Computed values

antifluorite Li2S (Fm-3m), (110) surface, 4.0 Å film
functional: PBE
electron affinity χ: 1.8 eV

SiSe2, 2D form
functional: r²SCAN
electron affinity χ: 3.1 eV

In2SbI, 2D form
functional: PBE
remark: doubtful
electron affinity χ: 3.9 eV

HgZnSSe(11-20) surface (P3m1, trigonal), 8.3 Å thick film
functional: HSE06
electron affinity χ: 4.2 eV

zinc blende ZnS(1 1 0) surface (F-43m, cubic), 7.6 Å thick film
functional: HSE06+D3(BJ)
electron affinity χ: 3.0 eV
lab value: electron affinity = 3.8 eV ((110) face, photoemission ionisation energy minus band gap)

wurtzite InSb(11-20) surface, 9.2 Å thick film
functional: HSE06
electron affinity χ: 3.5 eV
lab value: InSb (phase not stated): electron affinity = 4.59 eV (77 K)

AgSbTe2 (R-3m), (11-20) surface, 4.3 Å film
functional: PBEsol
electron affinity χ: 3.6 eV

γ-InSe, 2D form, thickness 1 layer
functional: HSE06@PBE
electron affinity χ: 4.1 eV
lab value: InSe (layered, R3m): electron affinity = 4.45 eV (few layers)

Sn4SeS3 (Pm, monoclinic), 2D form, thickness 1 layer
functional: PBEsol
electron affinity χ: 3.5 eV

cadmium tin oxide Cd2SnO4, (010) surface slab, ~10 Å thick, outermost Cd replaced by Mg
functional: PBEsol+U
electron affinity χ: 5.2 eV

wurtzite InP(10-10) surface (P63mc, hexagonal), 14.2 Å thick film
functional: r²SCAN
electron affinity χ: 4.1 eV
lab value: InP (zincblende, F-43m): electron affinity = 4.38 eV

beryllium zinc selenide BeZnSe2 (P3m1, trigonal), (11-20) surface, 3.9 Å thick film
functional: RPBE
electron affinity χ: 2.4 eV